compound, symmetry, system, method, remark, result, experiment
Hf3SiO8, Immm, -, r²SCAN, -, formation energy -3.54 eV per atom, -
CaPS₃, C2/m, -, LDA, -, calculated minimum direct band gap 2.331 eV, -
L21 TaCo₂Al, -, "substitutional Li on the Al site, sublattice concentration 1/8", PBEsol, -, DOS within ~0.4 eV of EF 0.547 states/eV per atom; spin polarisation in the vicinity of the Fermi level 16.47 %; M_tot per cell 13.69 μ_B; highest spin magnetic moment among all atomic sites 0.912 μ_B, -
Ti₃Pt₃Ge₂Si, Imm2, "(100) surface, 8.3 Å thick film", HSE06, -, calculated minimum direct band gap 0.334 eV, -
BaMoO4, P21/m, -, PBEsol, -, volume per atom 16.9 A^3/atom, "BaMoO4 (I41/a): volume = 16.67 Å³/atom (298 K, diffraction)"
InTeS, Cmcm, "substitutional Sb on the Te site, sublattice concentration 1/12", PET-OMAD-S (machine-learned potential), -, substitutional energy 0.48 eV, -
zirconium vanadium selenide Zr₂VSe₆, R3̄, -, r2SCAN+D3(BJ), -, volume per atom 23.8 A^3/atom, -
V2Pd2C, R-3m, "neutral B interstitial, 35-atom cell, from the pure elements", r2SCAN+SOC, doubtful: it includes the strain energy of another functional's geometry, defect formation energy -0.29 eV, -
CoPdGe2Si2, R3m, "Al substituting for Si (4-fold site), 1 in 8", r²SCAN, -, a-axis lattice constant 3.934 Å; lattice parameter c 20.42 Å; avg. dopant–NN distance (4 neighbors) 2.498 Å; relative change in volume per atom 0.462 %, -
Ag₂GeS₃, Cm, "substitutional Mg on the Ag site, sublattice concentration 1/12", PBEsol+D3(BJ), doubtful: it includes the strain energy of another functional's geometry, substitutional energy -2.10 eV, -
Sc5RhPd4, P4/mmm, "(110) surface, 9.2 Å film", HSE06, -, calculated band gap 0.00 eV, -
Se, -, "(001) film, about 11 Å thick", rev-vdW-DF2, -, calculated band gap 0.00 eV, -
Ni-Au-In compound Ni₂AuIn₂, P4/mbm, "(100) surface, 6.9 Å thick film", r²SCAN, -, surface energy per unit area 1.44 J/m^2, -
CuAuInAlTe₄, I4̄, -, PBEsol, -, volume per atom 29.5 A^3/atom, -
MAX-phase Ta₂GaC, -, "substitutional Al on the Ta site, sublattice concentration 1/16", MACE-MPA-0 (machine-learned potential), -, substitutional energy 1.87 eV, -
Co2AgAl3, P4/mmm, -, AM05, -, DOS within ~0.4 eV of EF 0.478 states/eV per atom, -